Calculated properties

GGA-PBEsol gives a substitutional nitrogen impurity at the oxygen site (site 4 of 4) in orthorhombic Hf2SnGeO8 [Cmm2, #35] (sublattice concentration 1/32) (remark: doubtful) a theoretical largest energy gap near the Fermi level of 1.352 eV.

HSE06 hybrid DFT predicts that the (11-20) surface plane of trigonal BaTiSe3 [P3m1, #156] (9.0 Å thick layer) has a theoretical electronic band gap of 1.51 eV. As measured, bulk BaTiSe3 (P31c) has a band gap of 0.2 eV (lowest absorption edge in polarised infrared transmission).